First-principles data

## InGaAs2 [Cm]
HISS results
theoretical energy band gap: 1.10 eV
measured: Ga0.5In0.5As (alloy, F-43m): band gap 0.75 eV

## Sr2HfTe4 [Pbam]
r²SCAN results
lowest optical phonon frequency at Γ (imaginary shown as negative): 15.43 cm^-1
mean κ_lat (T = 300 K): 1.102 W/m·K
mean κ_lat of the monoisotopic crystal at T = 300 K: 1.106 W/m·K

## AgSeO3 [P2_1/m], +1.5% biaxial strain parallel to (001)
HSE06 results
V/N: 13.0 Å³ per atom

## SnHf2SiO8 [Cmmm]
HISS+SOC results
theoretical direct band gap: 4.584 eV

## Bi2S2Se [Immm]
HSE06 results
theoretical direct band gap: 1.458 eV

## YTe [P4/nmm], at the lattice parameters of ScTe
r²SCAN results
phonon-limited in-plane resistivity ρab at 300 K: 20.57 μΩ cm
ρph(300 K) along c: 127.9 μΩ cm
electron-phonon mass enhancement parameter λ: 0.405
300 K electron mean free path: 6.854 nm

## SrLu2O4 [Fd-3m]
HSE06 results
theoretical direct band gap: 5.179 eV

## Ag2YBiTe4 [P2/m], at the lattice parameters of Na2YBiTe4
HSE06 results
theoretical energy band gap: 0.56 eV

## In4NP2As [Pmm2]
LDA results
near-Fermi-level density of states (DOS, window half-width ≈ 0.4 eV): 0.047 states/eV per atom

## half-Heusler TiCoAs [F-43m], under 8 GPa pressure
SCAN results
V/N: 13.7 Å³ per atom

## CdAs2O6 [P-31m]
r2SCAN-L results
V/N: 11.3 Å³ per atom
measured: volume 10.91 Å³/atom (293 K, diffraction)

## SnGe2SiO8 [Immm]
LDA results
V/N: 9.4 Å³ per atom